Formula  Space group  System  Functional  Result  expt.
rhombohedral PbSc₂HfO₆  R3, No. 146  -  r²SCAN  lowest optical phonon at the zone centre (negative if imaginary) 81.19 cm⁻¹  -
rhombohedral Cd₃Zn₄Se₇  R3, No. 146  -  r²SCAN  computed smallest direct gap 1.428 eV  -
Zn2Ga3AlO8  R-3m  -1.5% biaxial strain in the (0001) plane  GGA-PBEsol  static permittivity 10  -
hexagonal NaZnAs  P6₃/mmc, No. 194  -  GGA-PBEsol  energy of formation -0.4 eV/atom  -
TiMo2NbC4  Pmm2  -  GGA-PBEsol  computed band gap 0.0 eV  -
MoPt  Pmma  -1.6% biaxial strain in the (010) plane  SevenNet-l3i5 (machine-learned potential)  energy relative to the unstrained cell 10.59 meV/atom; mean in-plane stress, positive in tension -6.798 GPa  -
Ga2Al3N5  R3m  -3.6% biaxial strain in the (0001) plane, other dimensions held  mBJ  computed smallest direct gap 4.191 eV  Al0.6Ga0.4N (alloy, wurtzite, P63mc): band gap 4.72 eV (film, 295 K, optical transmission)
rhombohedral NaIrF₆  R3̄m, No. 166  -  GGA-PBEsol  net moment 0.2 μB/atom  -
epsilon1-Cu3Ge  Pmmn  +1.5% biaxial strain in the (001) plane  r²SCAN  density of states within about 0.2 eV of the Fermi level 0.254 states/eV per atom; mean in-plane stress, positive in tension 2.632 GPa  -
Heusler ZrPd2Al  Fm-3m  -  HSE12  computed band gap 0.0 eV  band gap 0 eV (Heusler, a metal, no gap)
rhombohedral Be₃ZnS₂Se₂  R3m, No. 160  -  GGA-PBEsol  mean electron mass 0.37 m_e  -
Ga7PAs4Sb2  R3m  -  PET-MAD-S 1.6 (machine-learned potential)  mean lattice thermal conductivity at 300 K 19.00 W/(m K); lattice thermal conductivity across the c axis at 300 K 22.14 W/(m K); lattice thermal conductivity along the c axis at 300 K 12.71 W/(m K); mean lattice thermal conductivity at 300 K with a single isotope of each element 19.40 W/(m K)  -